* InMnO3 [P63cm, No. 185]: r²SCAN+U enthalpy of formation -1.98 eV/atom
* InAsS4 [I-4]: r²SCAN+rVV10 enthalpy of formation -0.31 eV/atom
* Bi3Sr [Pm-3m, No. 221]: r²SCAN enthalpy of formation -0.48 eV/atom
* W3B [Cmcm, No. 63]: r²SCAN enthalpy of formation -0.12 eV/atom
* SbTeCl [P3m1, No. 156]: r²SCAN enthalpy of formation -0.53 eV/atom
* V3Te [Pm-3n, No. 223]: r²SCAN enthalpy of formation -0.15 eV/atom
* AuYSi [P-62m, No. 189]: r²SCAN enthalpy of formation -0.85 eV/atom
* ZrSe2S [P21/m, No. 11]: r²SCAN+rVV10 enthalpy of formation -1.33 eV/atom
* Ti3Al [P63/mmc]: r²SCAN enthalpy of formation -0.30 eV/atom [measured: formation enthalpy = -100 kJ/mol]
* RhSc3O [Cmcm, No. 63]: r²SCAN enthalpy of formation -1.71 eV/atom
* BiLaO4 [C2/c, No. 15]: r²SCAN enthalpy of formation -2.16 eV/atom
* ZrCa2O4 [P4122, No. 91]: r²SCAN enthalpy of formation -3.46 eV/atom
* Ba4Ce2In2O11 [Pm]: r²SCANh enthalpy of formation -2.89 eV/atom
* AlInS2 [P3m1, No. 156]: vdW-DF-cx enthalpy of formation -0.73 eV/atom
* MgCs6S4 [P63mc, No. 186]: r²SCAN+rVV10 enthalpy of formation -1.41 eV/atom
* SnAg2Te2S [Cmc21, No. 36]: r²SCAN enthalpy of formation -0.19 eV/atom
* SrKN4 [I41/amd, No. 141]: r²SCAN+rVV10 enthalpy of formation -0.46 eV/atom
* CsH2PO3 [P21/c]: r²SCAN enthalpy of formation -1.75 eV/atom
* Al2BeTe4 [I-4, No. 82]: r²SCAN enthalpy of formation -0.53 eV/atom
* Nb5NaRb4O15 [Pm, No. 6]: HSEsol enthalpy of formation -2.60 eV/atom
* Y2Co17 [R-3m]: r²SCAN enthalpy of formation -0.07 eV/atom
* Ag2Te2S [C2/m, No. 12]: r²SCAN+rVV10 enthalpy of formation 0.01 eV/atom
* β-GaS: r²SCAN+rVV10 enthalpy of formation -0.77 eV/atom [measured: formation enthalpy = -50 kcal/mol (298 K)]
* MgBi2Te4 [R-3m, No. 166]: vdW-DF3-opt2 enthalpy of formation -0.40 eV/atom